- tetragonal SrSnO3 (strontium stannate) [P4/mbm, tetragonal]: DFT (PBEsol) atomic volume 13.2 Å³ per atom; vs experimental value: SrSnO3 (Pnma): volume 13.13 Å³/atom (diffraction)
- tetragonal CrN (chromium nitride) [I4/mmm, tetragonal], -1.5% biaxial strain in the (001) plane: CHGNet 0.3.0 (machine-learned potential) atomic volume 8.8 Å³ per atom; vs experimental value: unstrained CrN (Fm-3m): volume 8.92 Å³/atom (diffraction)
- cubic ZnCdGa4O8 [F-43m, cubic], at 5 GPa: GFN1-xTB (tight binding) atomic volume 11.3 Å³ per atom
- tetragonal Cr6RuIrN2 [P4/mmm, tetragonal]: DFT (PBE) atomic volume 11.0 Å³ per atom
- trigonal TiS2 (titanium disulfide) [P-3m1, trigonal], -2.4% biaxial strain in the (0001) plane: DFT-LDA atomic volume 16.6 Å³ per atom; vs experimental value: unstrained TiS2 (P-3m1): volume 19.14 Å³/atom (diffraction)
- monoclinic SnGeSb4Se8 [P2/m, monoclinic]: revPBE atomic volume 27.0 Å³ per atom
- monoclinic Ag2TeO3 (silver tellurite) [C2/m, monoclinic], -3% uniaxial strain along [100]: DFT (PBE) (remark: doubtful: it relaxed to a cell whose proportions differ from the given one's by over 8%) atomic volume 20.2 Å³ per atom; vs experimental value: unstrained Ag2TeO3 (P21/c): volume 15.13 Å³/atom (diffraction)
- BeZn3Te4 [Cm], +2% uniaxial strain along [001]: DFT (PBE) atomic volume 28.0 Å³ per atom
- orthorhombic HfSnSe4 [Cmmm, orthorhombic]: DFT (PBEsol) atomic volume 26.3 Å³ per atom
- trigonal Ba2SrSi6 [P-3m1, trigonal], +0.75% biaxial strain in the (10-10) plane: DFT (PBEsol) atomic volume 24.3 Å³ per atom
- zinc blende boron phosphide, -4.5% uniaxial strain along [111]: GFN1-xTB (tight binding) atomic volume 11.6 Å³ per atom; vs experimental value: unstrained BP (F-43m): volume 11.68 Å³/atom (diffraction)
- orthorhombic MnFeNi2 [Pmmm, orthorhombic], -1.5% biaxial strain in the (010) plane: DFT (PBEsol) atomic volume 10.7 Å³ per atom